r2SCAN predicts that a (010)-oriented surface of monoclinic CdMg$_{5}$S$_{6}$ in C2/m (d$_{slab}$ = 11.1 Å) has a theoretical direct band gap of 2.071 eV. HSE06 predicts that a (010)-oriented surface of orthorhombic AgRbH$_{2}$Br$_{4}$ in I222 (d$_{slab}$ = 12.1 Å) has a theoretical direct band gap of 4.411 eV. HSE06 predicts that a (100)-oriented surface of tetragonal In$_{2}$CdGeAs$_{4}$ in I$\bar{4}$2m (d$_{slab}$ = 9.0 Å) has a theoretical direct band gap of 0.947 eV. PBEsol predicts that a (11$\bar{2}$0)-oriented surface of trigonal potassium hexahydridosilicate in P$\bar{3}$m1 (d$_{slab}$ = 5.3 Å) has a theoretical direct band gap of 1.504 eV. HSE06 predicts that orthorhombic Sn$_{2}$Pb$_{3}$SeTe$_{4}$ in Imm2 has a theoretical direct band gap of 0.574 eV. HSE03 gives a (110)-oriented surface of monoclinic barium bismuth oxyborate in C2/m (d$_{slab}$ = 9.5 Å) a theoretical direct band gap of 3.575 eV. rev-vdW-DF2 gives a (110)-oriented surface of tetragonal ZnMg$_{2}$N$_{2}$ in I4/mmm (d$_{slab}$ = 13.3 Å) a theoretical direct band gap of 0.935 eV. HSE06 gives K2CuCoH6 in P-3m1 a theoretical direct band gap of 2.742 eV. HSEsol gives a (010)-oriented surface of monoclinic KBr$_{2}$ in C2/m (d$_{slab}$ = 7.4 Å) a theoretical direct band gap of 3.184 eV. HSE12 predicts that a (110)-oriented surface of orthorhombic HgAg$_{2}$GeS$_{2}$Te$_{2}$ in Fmm2 (d$_{slab}$ = 6.0 Å) has a theoretical direct band gap of 2.410 eV. HSE06 gives hexagonal CuMgP in P6$_{3}$mc a theoretical direct band gap of 1.254 eV. r2SCAN predicts that a (100)-oriented surface of orthorhombic Cd$_{2}$MgS$_{2}$Se in Imm2 (d$_{slab}$ = 10.4 Å) has a theoretical direct band gap of 2.355 eV. HSEsol gives the (11-20) surface of CsAcS2 in R-3m (11.1 Å film) a theoretical direct band gap of 3.047 eV. HSE06 gives the (100) surface of AgZnPO4 in I-4 (12.8 Å film) a theoretical direct band gap of 3.853 eV. PBEsol predicts that a (100)-oriented surface of tetragonal HgPtCs$_{2}$Br$_{6}$ in I4/mmm (d$_{slab}$ = 3.9 Å) has a theoretical direct band gap of 1.333 eV. r2SCAN predicts that rhombohedral HgMgI$_{2}$ in R$\bar{3}$m has a theoretical direct band gap of 3.471 eV. HSE06 gives a (11$\bar{2}$0)-oriented surface of trigonal ZrAl$_{2}$PbO$_{6}$ in P$\bar{3}$m1 (d$_{slab}$ = 3.4 Å) a theoretical direct band gap of 3.749 eV. HSE06 gives a (11$\bar{2}$0)-oriented surface of trigonal barium titanium selenide in P3m1 (d$_{slab}$ = 9.0 Å) a theoretical direct band gap of 1.660 eV. Measurements on bulk BaTiSe3 (P31c) find a band gap of 0.2 eV (lowest absorption edge in polarised infrared transmission). HSE06 gives a (11$\bar{2}$0)-oriented surface of rhombohedral LaCaAsSe in R3m (d$_{slab}$ = 12.8 Å) a theoretical direct band gap of 1.433 eV. MS-PBEl predicts that a (001)-oriented surface of monoclinic ScLiSi$_{2}$O$_{6}$ in C2/c (d$_{slab}$ = 7.5 Å) has a theoretical direct band gap of 2.800 eV. HISS predicts that orthorhombic AlGaInP$_{3}$ in Cmc2$_{1}$ has a theoretical direct band gap of 2.580 eV and a reciprocal of the direction-averaged inverse hole effective mass of 0.338 m₀. r2SCAN+D3(BJ)-ATM gives a (11$\bar{2}$0)-oriented surface of trigonal TlRbS in P3m1 (d$_{slab}$ = 8.6 Å) a theoretical direct band gap of 2.091 eV. HSE06 gives a (11$\bar{2}$0)-oriented surface of trigonal Al$_{2}$InNAs$_{2}$ in P3m1 (d$_{slab}$ = 9.6 Å) a theoretical direct band gap of 1.314 eV. HSE06@PBE predicts that rhombohedral KO3I in R3m has a theoretical direct band gap of 3.494 eV. In the lab, KO3I (P1) shows an optical gap of 4.02 eV (single crystal, 298 K, optical absorption edge).